Simulation summary

We ran SevenNet-0+D3(BJ) (machine-learned potential) on Bi₂GaO₆Tl [P6̄m2] and found that its bulk modulus B is 130 GPa.

We ran MACE-MPA-0 (machine-learned potential) on TiTaMoCo9 [P4mm] and found that its bulk modulus B is 215 GPa.

When LiRhZn₂ [Fm3̄m] is calculated with PET-OMAD-S (machine-learned potential), the bulk modulus B is 112 GPa.

When C₃GeSn₄ [P4̄3m] is calculated with MACE-MPA-0 (machine-learned potential), the bulk modulus B is 102 GPa.

We ran EAM (force field) on CuMo [R3̄m] and found that its bulk modulus B is 102 GPa.

We ran GGA-PBEsol on cubic CdCl₃Cs and found that its bulk modulus B is 36 GPa.

We ran PET-OMat-S (machine-learned potential) on Al₂O₆ScTi [P3̄m1] and found that its bulk modulus B is 195 GPa.

When ScSe [Fm3̄m] (lattice fixed to that of ScS) is calculated with GGA-PBE, the bulk modulus B is 147 GPa.

We ran PET-OMat-S (machine-learned potential) on TaRuN [P4/nmm] and found that its bulk modulus B is 285 GPa.

When wurtzite AlN [P63mc] is calculated with BLYP, the bulk modulus B is 181 GPa. In experiments on it, the bulk modulus is 211 GPa (wurtzite).

We ran GGA-PBEsol on O₄SnZr [Cmmm] and found that its bulk modulus B is 199 GPa.

When PdSi [P2₁3] (lattice fixed to that of CoSi) is calculated with MACE-MPA-0 (machine-learned potential), the bulk modulus B is 551 GPa.

We ran PET-OMat-S (machine-learned potential) on BiCsO₃ [Pm3̄m] (lattice fixed to that of RbBiO₃) and found that its bulk modulus B is 102 GPa.

When NbO₄Ti [Pmn2₁] is calculated with SevenNet-l3i5 (machine-learned potential), the bulk modulus B is 205 GPa.

When AsCa₂Cl [P3m1] is calculated with LDA, the bulk modulus B is 40 GPa.

We ran GGA-PBEsol on NZr [Fm3̄m] (lattice fixed to that of NbN) and found that its bulk modulus B is 436 GPa. In experiments on unstrained NZr (Fm-3m), the bulk modulus is 248 GPa.